[r²SCAN] Ru₇W (P-6m2): heat of formation = -0.04 eV/atom
[r²SCAN] Pt₈Ti (I4/mmm): mean atomic volume = 15.2 A^3/atom [experiment: volume 14.96 Å³/atom (diffraction)]
[r²SCAN] O₁₄Sc₇Y₃(010) (P1): γ_surf = 1.22 J m-2
[r²SCAN] Pr3Nd2Pt2Bi (Fmm2): elastic shear modulus = 19 GPa, Young's modulus = 52 GPa
[r²SCAN+rVV10] In₂S₃ (Ia-3): heat of formation = -0.73 eV/atom [experiment: In2S3 (I41/amd): formation enthalpy -82.8 kcal/mol, or -0.718 eV/atom (Knudsen mass spectrometry)]
[r²SCAN] GaAl2CrVSiO12 (P-1): total magnetic moment per atom = 0.00 Bohr magnetons per atom
[r²SCAN] MoO₃ (P6₃/m): elastic shear modulus = 27 GPa, Young's modulus = 67 GPa
[r²SCAN] Cd₈MgS₈Te (P-31m): total magnetic moment per atom = 0.00 Bohr magnetons per atom
[r²SCAN] α-GeTa₃: mean E_vac for a set of vacancies = 2.23 eV
[a learned potential, on a structure that the potential relaxed and DFT didn't] CLa₅Sb₃ (P6₃/mcm): volume of the MLFF-optimized structure without DFT optimization = 28.64 A^3/atom, MLIP formation energy (MLIP-relaxed structure, no DFT relaxation) = -1.068 eV/atom, ML-potential decomposition energy (negative if stable, structure relaxed by the potential and not by DFT) = -6 meV per atom
[r²SCAN+U] O₆SiW₂ (Pnma): elastic shear modulus = 62 GPa, Young's modulus = 161 GPa
[r²SCAN+rVV10] Ir3OsSb3Te2S3 (P21): heat of formation = -0.44 eV/atom
[r²SCAN] kirchhoffite (BCsO₆Si₂): total magnetic moment per atom = 0.00 Bohr magnetons per atom
[r²SCAN] C₃Mo₂Tc₂(20-23) (P6₃/mmc): γ_surf = 3.32 J m-2
[r²SCAN+rVV10] CdCu₂GeSe₃Te(001) (Cm) (remark: may be polar): γ_surf = 0.86 J m-2
[r²SCAN] CaBe2Ge2-type HoIr₂Si₂: mean atomic volume = 16.4 A^3/atom